Computed values

- Mg3Ag in Immm: EAM (force field) (remark: doubtful: it relaxed to a cell whose proportions differ from the given one's by over 8%) volume 21 Å³/atom
- WPt3 in I4/mmm: EAM (force field) volume 16 Å³/atom
- Be2AlNi3 in P-3m1: r2SCAN volume 10 Å³/atom
- MgIn5 in P-62m: PBE volume 26 Å³/atom
- TiN: PBE volume 10 Å³/atom [experimental value: volume = 9.49 Å³/atom (diffraction)]
- Ag4BrClI2 in I4mm: MACE-MPA-0+D3(BJ) (machine-learned potential) (remark: doubtful: it relaxed to a cell whose proportions differ from the given one's by over 8%) volume 27 Å³/atom
- Cs3AuGe4 in Pmmn: PBEsol volume 35 Å³/atom [experimental value: volume = 35.69 Å³/atom (diffraction)]
- NaLiTa2O6 in R3: SevenNet-l3i5 (machine-learned potential) volume 12 Å³/atom
- ordered FeSe0.5Te0.5 in Pmmn: MACE-MPA-0 (machine-learned potential) volume 17 Å³/atom
- HfCoNiSi2 in C2/m: PBEsol volume 13 Å³/atom
- L10 PdAu: WC volume 16 Å³/atom
- Nb2O5 in Pmmn: PBE volume 14 Å³/atom [experimental value: Nb2O5 (C2/c): volume = 11.91 Å³/atom (diffraction)]
- ordered Sn0.5Si0.5O2 in Pmn2_1: PBEsol volume 10 Å³/atom
- Cs2ZnCdCl3Br3 in P3m1: PET-OMAD-S (machine-learned potential) volume 31 Å³/atom
- KP2 in Fd-3m: r2SCAN volume 20 Å³/atom
- AlGa5NP2As3 in Cm: LDA volume 19 Å³/atom